First-principles data

When Fe6SSe5 [Pm, No. 6] is calculated with rev-vdW-DF2, the formation energy is -0.34 eV per atom.

We ran rev-vdW-DF2 on V3Bi2 [R-3m] (remark: doubtful: it includes the strain energy of another functional's geometry) and found that its formation energy is 0.15 eV per atom.

When the beryllium osmium silicide BeOs2Si [Fm-3m, No. 225] is calculated with MACE-MPA-0 (machine-learned potential), the formation energy is -0.30 eV per atom.

When SbSeI [Pnma, No. 62] is calculated with PET-MAD-S 1.6+D3(BJ) (machine-learned potential), the formation energy is -0.48 eV per atom. In the lab, it shows a formation enthalpy of -77.31 kJ/mol (powder, 298 K, electromotive force).

When K2BiSbF12 [Cmmm, No. 65] is calculated with SevenNet-0 (machine-learned potential), the formation energy is -2.36 eV per atom.

We ran SevenNet-0 (machine-learned potential) on the scandium aluminum gallium oxide ScAl2GaO6 [R3, No. 146] and found that its formation energy is -2.84 eV per atom.

When Ru2B3 [P63/mmc] is calculated with PET-MAD-S 1.6 (machine-learned potential), the formation energy is -0.37 eV per atom.

We ran WC on IrNiGeSi [Pmn21, No. 31] (remark: doubtful: it includes the strain energy of another functional's geometry) and found that its formation energy is -0.52 eV per atom.

We ran r²SCAN+D3(BJ) on an atomically thin sheet of sodium titanium tungsten oxide NaTiWO4 [P3m1, No. 156] (number of layers: 1) and found that its formation energy is -2.24 eV per atom.

When Nb3WS5Te3 [Cm, No. 8] is calculated with PBE+D3(BJ), the formation energy is -0.83 eV per atom.

When Cd5HgS3Te3 [P3m1, No. 156] is calculated with GGA-PBE, the formation energy is -0.42 eV per atom.

We ran r²SCAN on SbAsTa2O8 [Pnn2, No. 34] (remark: doubtful: it includes the strain energy of another functional's geometry) and found that its formation energy is -2.39 eV per atom.

We ran PET-MAD-S 1.6+D3(BJ) (machine-learned potential) on ordered Ga0.5Al0.5As [Cm, No. 8] and found that its formation energy is -0.51 eV per atom.

When Bi2Sb6Se5STe6 [Pm] is calculated with MACE-MPA-0+D3(BJ) (machine-learned potential), the formation energy is -0.25 eV per atom.

We ran WC on the Mn-Fe-Co-Ni compound MnFe2CoNi2 [P2/m, No. 10] (remark: doubtful: it includes the strain energy of another functional's geometry) and found that its formation energy is 0.02 eV per atom.

We ran MACE-MPA-0 (machine-learned potential) on InGa3PSb3 [Pm, No. 6] and found that its formation energy is -0.16 eV per atom.